Benchmark for Li2ThN2 (P-3)

Volume: lab: 13.11 Å³/atom (diffraction) | calculated: PBEsol 12.78 Å³/atom; r²SCAN 13.04 Å³/atom; MACE-MPA-0 (machine-learned potential) 13.09 Å³/atom; r2SCAN+rVV10 12.94 Å³/atom
Density: lab: 6.98 g/cm³ (X-ray density); 6.95 g/cm³ (X-ray density) | calculated: r2SCAN+rVV10 7.03 g/cm³; r²SCAN 6.978 g/cm³
Lattice constant a: lab: 6.388 Å; 6.398 Å | calculated: r²SCAN 6.408 Å
Lattice constant c: lab: 5.547 Å (diffraction); 5.536 Å | calculated: r²SCAN 5.5 Å